Calculations on CuInSn2P4 (space group I-4) with SCAN yield a hole mass (harmonic mean over directions) of 0.106 m_e.
Calculations on O4SnW (space group Pnna) (+2.4% biaxial strain in the (010) plane) with CHGNet 0.3.0 (machine-learned potential) yield an energy relative to the unstrained cell of 6.734 meV/atom and a mean in-plane stress, positive in tension of 2.612 GPa.
Calculations on Ge2Si2TiZr (space group C2) (+1% biaxial strain in the (001) plane) with DFT-PBEsol yield a density of states within about 0.2 eV of the Fermi level of 0.353 states/eV per atom, an energy relative to the unstrained cell of 2.644 meV/atom and a mean in-plane stress, positive in tension of 2.712 GPa.
With AM05, we obtain for In4PSb3 (space group P-43m) (on the lattice of In4Sb3As) a calculated band gap of 0.00 eV.
With DFT-PBE, we obtain for Co6MnPt (space group P4/mmm) (+0.75% biaxial strain in the (100) plane) a density of states within about 0.2 eV of the Fermi level of 1.579 states/eV per atom, a spin polarisation near the Fermi level of -21.58 % and a largest spin moment on one atom of 1.766 μB.
Calculations on CdPbSSe (space group P3m1) (+1% uniaxial strain along [11-20]) with DFT (r2SCAN) yield a hole mass (harmonic mean over directions) of 0.528 m_e, an energy relative to the unstrained cell of 0.373 meV/atom and a uniaxial stress, positive in tension of 0.529 GPa.
With DFT (LDA), we obtain for In7Pt3 (space group Im-3m) a volume of 20.6 Å³/atom. In experiments on In7Pt3 (Im-3m), the volume is 20.95 Å³/atom (293 K, diffraction).
Calculations on TiVO3 (space group R-3) (-1% biaxial strain in the (11-20) plane) with DFT-PBE yield a volume of 10.3 Å³/atom.
With DFT-PBE, we obtain for AgAsClIn (space group I2_12_12_1) (+2% biaxial strain in the (001) plane) (remark: doubtful: the gap is so narrow that the bands may be inverted) a hole mass (harmonic mean over directions) of 0.483 m_e.
Calculations on CoNiB (space group Ima2) with AM05 yield a density of states within about 0.2 eV of the Fermi level of 1.057 states/eV per atom, a spin polarisation near the Fermi level of -26.70 % and a largest spin moment on one atom of 0.267 μB.
With DFT (LDA), we obtain for Mo2S6Ti (space group C2/m) a calculated band gap of 0.00 eV.
With DFT-PBE, we obtain for stannite CdCu2SiTe4 (space group I-42m) (remark: doubtful: it includes the strain energy of another functional's geometry) an energy of formation of -0.18 eV/atom.
With DFT (r2SCAN), we obtain for Ti2CN (space group P4/mmm) a density of states at the Fermi level of 0.303 states/eV per atom and a mean Fermi velocity of 6.287 10⁵ m/s.
Calculations on cubic CoLaO3 (space group Pm-3m) (at 3 GPa) with WC yield a density of states within about 0.2 eV of the Fermi level of 0.785 states/eV per atom, a spin polarisation near the Fermi level of -77.74 % and a largest spin moment on one atom of 1.201 μB.
Calculations on CsPbCl2Br (space group P4/mmm) (+2.4% biaxial strain in the (100) plane, other dimensions held) with DFT-PBE yield a mean distance to the nearest neighbour of 3.173 Å, a shortest distance from Cs to its first shell of neighbours of 4.104 Å and a longest distance from Cs to its first shell of neighbours of 4.262 Å.
With PBEsol+D3(BJ), we obtain for MgO2Sn (space group P4/nmm) (remark: doubtful: it includes the strain energy of another functional's geometry) an energy of formation of -1.96 eV/atom.
Calculations on O6Si2Sn (space group C222) (at 12 GPa) with rigid-ion Morse (force field) yield a volume of 11.2 Å³/atom.
Calculations on AuCu2Sn (space group Amm2) (-1% biaxial strain in the (001) plane) with PET-OMat-S (machine-learned potential) yield an energy relative to the unstrained cell of 0.711 meV/atom and a mean in-plane stress, positive in tension of -0.692 GPa.
With DFT-PBE, we obtain for Fe2MnNi7Pt2 (space group Pmmm) (+2% uniaxial strain along [001]) a longest distance from Ni to its first shell of neighbours of 2.670 Å and a mean transverse strain of -0.702 %.
With PET-OMat-S (machine-learned potential), we obtain for Y3Sc2BN6 (space group P2/m) an energy of formation of -1.08 eV/atom.
Calculations on GaN7Sc5Y (space group Cm) (+0.8% biaxial strain in the (001) plane) with PET-OMAD-S+D3(BJ) (machine-learned potential) yield an energy relative to the unstrained cell of 1.867 meV/atom and a mean in-plane stress, positive in tension of 3.323 GPa.
With DFT-PBE, we obtain for MnS3Sn (space group R3) an energy of formation of -0.44 eV/atom.
With GW (G0W0@PBEsol), we obtain for KZnP (space group P63/mmc) (+2% biaxial strain in the (0001) plane, other dimensions held) a calculated band gap of 1.32 eV.
Calculations on F4MnZn (space group I4_1/a) with DFT-PBE (remark: not the ground state) yield a largest spin moment on one atom of 4.597 μB.
With DFT-PBEsol, we obtain for Nb2Ge (space group P-3m1) an energy of formation of -0.03 eV/atom.
Calculations on FeNa2O3 (space group Cmc2_1) (+1% biaxial strain in the (001) plane, other dimensions held) with PBE0 yield a largest spin moment on one atom of 3.293 μB.
With DFT-PBEsol, we obtain for CN2VZr2 (space group P3m1) a density of states within about 0.2 eV of the Fermi level of 0.416 states/eV per atom.
With r2SCAN+rVV10, we obtain for CPbSiSn (space group R3m) (+2.25% shear strain between [1-100] and [0001]) a calculated band gap of 0.00 eV.
Calculations on PtTi2Zn (space group P4/mmm) with DFT-PBE yield a volume of 15.8 Å³/atom.
With SevenNet-0 (machine-learned potential), we obtain for C2Co3Ni (space group Pm) (+2.4% biaxial strain in the (001) plane) a volume of 9.4 Å³/atom.
With WC, we obtain for CoCuPt (space group P3m1) a net moment of 0.63 μB/atom.
Calculations on Se8TaW3 (space group Pmm2) (+1.5% biaxial strain in the (010) plane) with PBE+D3(BJ) yield an energy relative to the unstrained cell of 6.190 meV/atom and a mean in-plane stress, positive in tension of 3.229 GPa.